{"formula": "Ag2SeO3", "sg": "P21/c", "xc": "DD-RSH-CAM with spin-orbit coupling", "calculated electronic band gap [eV]": 4.50, "experiment": "band gap 3.72 eV (powder, diffuse reflectance)"}
{"formula": "Ge2TcO6", "sg": "Pbcn", "xc": "HSE06", "calculated electronic band gap [eV]": 2.97}
{"formula": "SrIrO₄", "sg": "P2₁/c", "xc": "r2SCAN", "calculated electronic band gap [eV]": 0.80}
{"formula": "La₆NiAl₄SiO₁₈", "sg": "I4/mmm", "xc": "HSE06", "calculated electronic band gap [eV]": 4.45}
{"formula": "La₅P₃Te", "sg": "Cm", "xc": "HSE06", "calculated electronic band gap [eV]": 0.00}
{"formula": "Li₃Mn₄CuP₄", "sg": "P-42m", "xc": "HSE06", "calculated electronic band gap [eV]": 1.19}
{"formula": "FeCN3H6S2", "sg": "C2/c", "xc": "HSE06", "calculated electronic band gap [eV]": 2.84}
{"formula": "GaSnTaO6", "sg": "P-1", "xc": "r²SCAN+rVV10", "calculated electronic band gap [eV]": 3.46}
{"formula": "PbNd2Si2Se8", "sg": "Cc", "xc": "HSE06", "remark": "4f levels left out", "calculated electronic band gap [eV]": 2.43}
{"formula": "Na₄CdO₃", "sg": "I-4m2", "xc": "GW (G0W0@HSE06)", "calculated electronic band gap [eV]": 3.71}
{"formula": "RuSbTe₄", "sg": "C2/m", "xc": "r²SCAN+rVV10", "calculated electronic band gap [eV]": 0.00}
{"formula": "hafnium sesquioxide", "sg": "P4₂/nmc", "xc": "HSE06", "calculated electronic band gap [eV]": 0.00}
{"formula": "RuSiO4", "sg": "Cmcm", "xc": "r2SCAN", "calculated electronic band gap [eV]": 1.11}
{"formula": "HfMoO₅", "sg": "P2₁/c", "xc": "HSE06+D3", "calculated electronic band gap [eV]": 3.99}
{"formula": "TaNbOs₆Ir₂", "sg": "C2", "xc": "r2SCAN", "calculated electronic band gap [eV]": 0.00}
{"formula": "Au₂AlP₃S₁₂", "sg": "P-42m", "xc": "DD-RSH-CAM with spin-orbit coupling", "calculated electronic band gap [eV]": 2.67}
{"formula": "CuGaGe₂As₄", "sg": "I-4", "xc": "HSE06 with spin-orbit coupling", "calculated electronic band gap [eV]": 0.47}
{"formula": "CrWO₄", "sg": "I4₁md", "xc": "HSE06", "calculated electronic band gap [eV]": 1.21}
{"formula": "MgIn2SiN4", "sg": "Pc", "xc": "r2SCAN", "calculated electronic band gap [eV]": 1.79}
{"formula": "Tl8In6Se11", "sg": "Cm", "xc": "HSE06+D3", "calculated electronic band gap [eV]": 1.32}
{"formula": "AgHgCl4", "sg": "P21/c", "xc": "HSE06", "calculated electronic band gap [eV]": 1.33}
{"formula": "BiCo2GaO5", "sg": "P21/c", "xc": "HSE06+D3", "calculated electronic band gap [eV]": 3.07}
{"formula": "Ag₂Zn", "sg": "P-3m1", "case": "no spin", "xc": "r²SCAN+rVV10", "calculated electronic band gap [eV]": 0.00}
{"formula": "full-Heusler Ru₂CrSi", "xc": "r2SCAN", "calculated electronic band gap [eV]": 0.32}